formula, symmetry, system, theory, remark, result, experiment
cubic strontium disilicide, -, -, GGA-PBEsol, -, lattice constant a 6.492 Å; density 3.490 g/cm³; mean distance to the nearest neighbour 2.662 Å; shortest distance from Sr to another atom 3.232 Å, "a = 6.535 Å (SrSi2 type, cubic), density = 3.45 g/cm³ (cubic, about 1.5 wt% Ca impurity, X-ray density)"
Li3Cu3PAs, P3m1, +1% uniaxial strain along [1-100], GGA-PBEsol, -, mean transverse strain -0.364 %, -
alpha-moly disilicide, -, -, r²SCAN, -, volume 13.4 Å³/atom, volume = 13.42 Å³/atom (diffraction)
InGa4P5, No. 44, +1.5% [100] uniaxial strain, GFN1-xTB (tight binding), -, volume 23.1 Å³/atom, -
GaAl2AsSb2, No. 44, -, PET-OMAD-S+D3(BJ) (machine-learned potential), -, formation energy -0.11 eV/atom, -
HfSn3S8, No. 10, biaxially strained by +1% in the (001) plane, PBE+D3(BJ), -, lattice constant a 6.417 Å; lattice constant b 3.681 Å; lattice constant c 11.52 Å; density 4.829 g/cm³; mean distance to the nearest neighbour 2.573 Å; shortest distance from Sn to its first shell of neighbours 2.573 Å, -
Hf2ZrNbO8, No. 115, biaxially strained by +0.5% in the (110) plane, GGA-PBEsol, -, "energy relative to the unstrained cell 0.552 meV/atom; mean in-plane stress, positive in tension 2.037 GPa", -
W3MoS8, No. 44, "ε_biax = +2.25% in the (010) plane, all other strains zero", GFN1-xTB (tight binding), -, mean electron effective mass 0.70 m_e, -
Li5Mn2Ni5O12, No. 5, -, r²SCAN, -, largest spin moment on one atom 2.980 μB, -
SnSi5, No. 44, -, BLYP, -, computed band gap 0.58 eV, -
FePt2Ni, P4/mmm, "+3% biaxial strain in the (110) plane, other dimensions held", r²SCAN, -, density of states within about 0.2 eV of the Fermi level 0.583 states/eV per atom; spin polarisation near the Fermi level -47.49 %; largest spin moment on one atom 3.519 μB, -
FeSi-type RuGe, -, biaxially strained by -3% in the (001) plane, GGA-PBEsol, -, computed band gap 0.00 eV, "unstrained RuGe (B20 cubic, P213): band gap = 0.15 eV (ceramic, electrical resistivity)"
TiTa, No. 65, -, PET-OMAD-S (machine-learned potential), -, volume 17.0 Å³/atom, -
InAl2N3, No. 156, -, r²SCANh, -, computed band gap 2.27 eV, -
TaSe2, -, sheet, r²SCAN, -, density of states within about 0.2 eV of the Fermi level 0.573 states/eV per atom, -
SnPt2S6, No. 162, biaxially strained by -2% in the (0001) plane, HSE06@PBE, -, computed smallest direct gap 1.915 eV, -
Ag2Ni2OF6, Fd-3m, -, PBE+U, -, lattice constant a 10.30 Å, -
Co3NiSi8, No. 65, -, GGA-PBEsol, -, volume 12.6 Å³/atom, -
Nb2CuAl, Pmmm, +2% biaxial strain in the (001) plane, rev-vdW-DF2, without LO-TO splitting, highest zone-center phonon frequency 330 cm-1, -
LaIn2N3, No. 164, -, PBE0@PBE, -, computed band gap 1.67 eV, -
cubic LaFeO3, Pm-3m, at 5 GPa, PW91, -, computed band gap 0.00 eV, -
BiCoO2S, No. 99, -, GGA-PBE, doubtful, density of states within about 0.2 eV of the Fermi level 0.688 states/eV per atom, -
CdCu, Amm2, -, WC, -, density of states within about 0.2 eV of the Fermi level 0.321 states/eV per atom; mean Fermi velocity 12.22 10⁵ m/s, -
AgCu3Ni2Sn2, No. 6, -, GGA-PBEsol, -, density of states within about 0.2 eV of the Fermi level 0.431 states/eV per atom, -
PtCoO2, No. 166, biaxially strained by -2.25% in the (0001) plane, DFT-LDA, doubtful, density of states within about 0.2 eV of the Fermi level 0.229 states/eV per atom, -
In3GaSe4, I-42m, -1.5% uniaxial strain along [001], r²SCAN, -, "energy relative to the unstrained cell 1.363 meV/atom; uniaxial stress, positive in tension -1.041 GPa", -
PtBi2, P31m, -, MACE-MPA-0 (machine-learned potential), -, volume 27.2 Å³/atom, PtBi2 (Pa-3): volume = 25.08 Å³/atom (diffraction)
LiAlPBr, R3m, -, r²SCAN+rVV10, -, density of states within about 0.2 eV of the Fermi level 0.218 states/eV per atom; mean Fermi velocity 2.396 10⁵ m/s, -
Er4NiAs, No. 124, -, GGA-PBE, -, formation energy -0.56 eV/atom, -
strontium lanthanum gallate, No. 107, -, PBE0@PBE, -, computed smallest direct gap 6.200 eV, -
FePtNi6, No. 123, +0.75% [001] uniaxial strain, GGA-PBE, -, lattice constant a 3.596 Å; lattice constant c 7.228 Å; density 10.71 g/cm³; mean distance to the nearest neighbour 2.507 Å; shortest distance from Fe to its first shell of neighbours 2.495 Å; longest distance from Fe to its first shell of neighbours 2.543 Å, -
In2AlGaAs3Sb, No. 38, "Amm2 configuration, 100% heteroatomic pairs", PET-MAD-S 1.6 (machine-learned potential), -, shear modulus (Hill average) 29.53 GPa; Young's modulus (Hill average) 75.29 GPa; highest zone-centre vibration of the computed cell 321.0 cm⁻¹; energy relative to the Pmm2 order 11.32 meV/atom; Poisson's ratio (Hill average) 0.275; Vickers hardness (empirical estimate) 4.459 GPa, -